Calculated properties

Compound & Symmetry & Functional & Remark & Result & lab value \\
\hline
Ba3Sr & Cmmm & r²SCAN & without LO-TO splitting & highest zone-center phonon frequency 81 cm⁻¹ & - \\
A15 V3Si & - & AM05 & - & volume 13 Å³ per atom & volume 13.03 Å³/atom (diffraction) \\
AgMgCuSe2 & P2/c & rev-vdW-DF2 & - & mean electron effective mass 0.28 electron masses & - \\
Na4Au2PBi & Amm2 & GGA-PBEsol & - & volume 24 Å³ per atom & - \\